PdPb2 (I4/mcm): calculated and measured properties

### Melting point
| source | value | notes |
|---|---|---|
| lab | 454 °C, or 727 K | - |
| lab | 735 K | - |
| DFT-PBEsol | 735.9 K | calculated |

### Debye temperature
| source | value | notes |
|---|---|---|
| lab | 147 K | single crystal, calorimetric, normal-state low-temperature specific heat |
| lab | 152 K | calorimetric, low-temperature specific heat |
| optB88-vdW | 135 K | calculated |
| revTPSS | 166 K | calculated |
| DFT-PBE | 137 K | calculated |
| rVV10 | 131 K | calculated |
| r2SCAN+D4 | 151 K | calculated |
| DFT-HSE06 | 149 K | calculated |
| AM05 | 156 K | calculated |
| OFR2 | 149 K | calculated |
| LAK | 116 K | calculated |
| vdW-DF-cx | 155 K | calculated |
| DFT-PBEsol | 156 K | calculated |
| DFT-r2SCAN | 146.1 K | calculated |
| vdW-DF3-opt2 | 146 K | calculated |
| DFT (LDA) | 161 K | calculated |

### Lattice constant c
| source | value | notes |
|---|---|---|
| lab | 5.833 Å | CuAl2 type, X-ray diffraction |
| lab | 5.82 Å | CuAl2 type (C16) |
| lab | 5.844 Å | C16 |
| OFR2 | 5.87 Å | calculated |
| BEEF-vdW | 6.011 Å | calculated |
| DFT-PBEsol | 5.814 Å | calculated |
| BLYP | 6.155 Å | calculated |
| DFT-PBE | 5.938 Å | calculated |
| LAK | 6.153 Å | calculated |
| PBE+D3 | 5.823 Å | calculated |
| DFT-HSE06 | 5.986 Å | calculated |
| DFT-r2SCAN | 5.906 Å | calculated |
| r2SCAN+rVV10 | 5.862 Å | calculated |
| optB88-vdW | 5.938 Å | calculated |
| HSEsol | 5.91 Å | calculated |
| PBE0 | 5.985 Å | calculated |
| DFT (LDA) | 5.759 Å | calculated |